First-principles data

Q: What does r2SCAN+rVV10 give for RbBi2 (Fd-3m)?
A: The density is 7.67 g/cm³, the energy above competing phases is -54 meV/atom, the cohesive energy is 2.35 eV/atom and the states at Fermi level is 0.40 per eV per atom.

Task: estimate the r2SCAN+rVV10 result for the (11-20) surface of LiSrAs (P63/mmc).
Answer: surface energy 0.83 J/m2

Q: What does r2SCAN+rVV10 give for Tl2C2O4 (Pbam)?
A: The density is 6.76 g/cm³, the energy above competing phases is 54 meV/atom and the cohesive energy is 5.08 eV/atom.

Q: What does r2SCAN+rVV10 give for LiBaTeF (P4/nmm, no. 129)?
A: The density is 4.96 g/cm³, the energy above competing phases is 49 meV/atom and the cohesive energy is 4.42 eV/atom.

Q: What does HSEsol give for PbCu16Cd8Si7Te32 (P-42m, no. 111)?
A: The calculated band gap is 0.77 eV.

Task: estimate the DFT (r2SCAN) result for trimanganese silicide (I-4, no. 82).
Answer: largest atomic moment 3.55 μB, magnetisation 0.00 T, size of the spin polarisation at Fermi level 0.00 % and lead of parallel spins over the best other order -61.2 meV per magnetic atom
In the lab, Mn3Si (DO3, Fm-3m) shows an ordered moment of 1.72 μB (for Mn, B site).

Task: estimate the DFT (r2SCAN) result for KGaAs2O7 (P-1).
Answer: energy of formation -1.68 eV/atom

Q: What does r2SCAN+rVV10 give for Mg4SnGe11Se24 (R3, no. 146)?
A: The shear modulus is 19 GPa and the Young's modulus is 49 GPa.

Task: estimate the DFT (r2SCAN) result for Ba2Pt (Pnma, no. 62).
Answer: shear modulus 9 GPa and Young's modulus 24 GPa

Q: What does hybrid DFT (HSE06) give for lanthanum scandate (R3c, no. 161)?
A: The volume is 13.3 Å³/atom.
Experiment gives LaScO3 (Pnma) a volume of 13.31 Å³/atom (diffraction).

Q: What does DFT (r2SCAN) give for Pd4AgTl3 (P4/mmm, no. 123)?
A: The density is 13.15 g/cm³, the cohesive energy is 3.34 eV/atom and the states at Fermi level is 0.39 per eV per atom.

Task: estimate the HSE06+D3 result for HfSnS4 (P2/c).
Answer: volume 21.8 Å³/atom

Task: estimate the DFT (r2SCAN) result for Li2Ir (P-3m1, no. 164).
Answer: bulk modulus 75 GPa

Task: estimate the DFT (r2SCAN) result for NaIr5Zn2Al2As (I4/mmm, no. 139).
Answer: elongation of the equilibrium shape 1, flatness of the equilibrium shape 6.28, share of the equilibrium shape on its main form of face 77 %, mean surface energy of the equilibrium shape 0.62 J/m², formation energy of a 5 nm particle -0.461 eV per atom and sphericity of the equilibrium shape 0.55

Task: estimate the DD-RSH-CAM with spin-orbit coupling result for HgCdSi2As4 (I-4, no. 82).
Answer: calculated excess of the least direct gap over the band gap by DD-RSH-CAM 0.00 eV

Q: What does hybrid DFT (HSE06) give for Ag2BeGa2O5 (R3m)?
A: The calculated band gap is 2.38 eV.

Task: estimate the RPBE result for the (11-21) surface of ScCoSi (P-62m).
Answer: adsorption energy of N by RPBE -1.19 eV

Task: estimate the DFT-PBEsol result for CaPt3P (P4/nmm, no. 129).
Answer: density 12.62 g/cm³, energy above competing phases -45 meV/atom and states at Fermi level 0.46 per eV per atom

Q: What does r2SCAN+rVV10 give for Cs2Sc3O2N2 (P2_1/m, no. 11)?
A: The net moment is 0.00 μB/atom.

Task: estimate the DFT (r2SCAN) result for Pd20Sn13 (C2, no. 5).
Answer: volume 17.6 Å³/atom

Task: estimate the r2SCAN+U, scaled to measurement result for brucite-type zinc hydroxide.
Answer: energy of Mn²⁺'s emission from r2SCAN+U 1.64 eV

Task: estimate the DFT (r2SCAN) result for ZrCoGaAl4 (P4/mmm, no. 123).
Answer: volume 15.8 Å³/atom

Q: What does r2SCAN+rVV10 give for SrTh2SiBi2 (P-3m1)?
A: The bulk modulus is 59 GPa.

Task: estimate the DFT (r2SCAN) result for the (0001) surface of Sc3HfHgB7 (P-3m1).
Answer: surface energy 0.75 J/m2